Ca2P (space group R-3m); PBEsol; calculated band gap: 0.00 eV
cubic AlN(110) (space group F-43m), 9.3-Å-thick slab; r2SCAN; calculated band gap: 3.16 eV [observed: bulk AlN (zincblende, F-43m): band gap = 5.34 eV]
SnBiSbTe4 (space group R3m), 2D form, 1-layer; rev-vdW-DF2; calculated band gap: 0.70 eV
WMo2S6 (space group Cm); HSE06@PBE; calculated band gap: 1.30 eV
PbO-type FeTe, 2D form, number of layers: 4; LDA; calculated band gap: 0.00 eV
bcc W(110), 13.5-Å-thick slab; PW91; calculated band gap: 0.00 eV [observed: bulk W (Im-3m): band gap = 0 eV (a metal, no gap)]
matlockite (PbFCl) (space group P4/nmm), (100) slab, 8.1-Å-thick slab; HSE06; calculated band gap: 4.92 eV [observed: bulk PbFCl (P4/nmm): band gap = 5.2 eV (single crystal, reflection spectroscopy)]
AgTlTe(010) (space group Pnma), 7.4-Å-thick slab; HSE06@PBE (remark: doubtful: the cells may differ in a second way, such as a distortion that only some of them made, so their differences needn't come from the stated change); calculated band gap: 1.49 eV
WTe2 (space group R3m); rev-vdW-DF2; calculated band gap: 0.88 eV [observed: WTe2 (1T' monolayer, Pmn21): band gap = 0.06 eV (monolayer, film, doped, ARPES)]
InCl(001) (space group Cmcm), 6.8-Å-thick slab; HSE06@PBE; calculated band gap: 2.70 eV
Tl2TiF6 (space group P-3m1); GW (G₀W₀@PBE); calculated band gap: 6.97 eV
NaLiTa2O6 (space group Cmmm); PBE0 (remark: doubtful: the step to a band edge, which was taken from another method's bands, may not hold here); calculated band gap: 4.55 eV